crystal & symmetry & case & functional & remark & result & observed \\
\hline
CsRbIBr & Imm2 & - & PET-MAD-S 1.6 (machine-learned potential) & - & Voigt–Reuss–Hill shear modulus 5.08 GPa; VRH-averaged elastic modulus E 13.05 GPa; maximum zone-centre phonon frequency ω$_{max}$ of the modelled cell 87.44 cm^-1; enthalpy of mixing ΔH$_{mix}$ from the P-6m2 end members CsRbBr$_{2}$ and CsRbI$_{2}$ 8.482 meV atom⁻¹; Poisson's ratio (Voigt–Reuss–Hill average) 0.285; longitudinal wave velocity of the polycrystalline aggregate 2.177 km/s & - \\
Sc$_{4}$Al$_{3}$N$_{7}$ & R-3m & - & r2SCAN & - & harmonic average of the effective mass of holes over crystal directions 0.460 mₑ & - \\
rock-salt ScS & Fm-3m & - & rev-vdW-DF2 & without LO-TO splitting & highest optical phonon frequency at Γ 320 cm^-1 & - \\
C$_{3}$IN & P2$_{1}$/m & - & PET-OMAD-S+D3(BJ) (machine-learned potential) & - & lowest ω$_{opt}$(Γ) (< 0 if imaginary) 40.37 cm^-1 & - \\
Zr2Ga & P63/mmc & - & r2SCAN & - & volume 20.0 Å3/atom & Zr2Ga (I4/mcm): volume 20.39 Å³/atom (diffraction) \\
La$_{3}$YIn$_{2}$Se$_{3}$S$_{3}$ & Cm & - & HSE06 & - & formation enthalpy -1.69 eV/atom & - \\
Li$_{2}$TiTeO$_{6}$ & Fm-3m & - & mBEEF & - & median of the energy distribution of optical transitions 7.122 eV & - \\
BeCd2ZnTe4 & R3m & +1% biaxial strain in the (0001) plane & r2SCAN & - & computed minimum direct band gap 1.494 eV & - \\
Mg$_{2}$CdZnSe$_{4}$ & R3m & on the lattice of Mg2CdZnS4 & HSE06 & - & average distance from each atom to its closest neighbor 2.431 Å; average distance from the Se site to its 4 nearest neighbors 2.453 Å & - \\
LuAlNb$_{2}$O$_{8}$ & Cm & on the lattice of LuGaNb2O8 & HSE06 & - & computed minimum direct band gap 5.061 eV & - \\
B2 FeSi & - & +2% biaxial strain in the (111) plane & WC & - & lowest ω$_{opt}$(Γ) (< 0 if imaginary) 281.9 cm^-1 & - \\
Pd$_{2}$Ni$_{2}$GeSi & P4mm & - & LAK & - & density of states within about 0.2 eV of the Fermi energy 0.161 states/eV per atom & - \\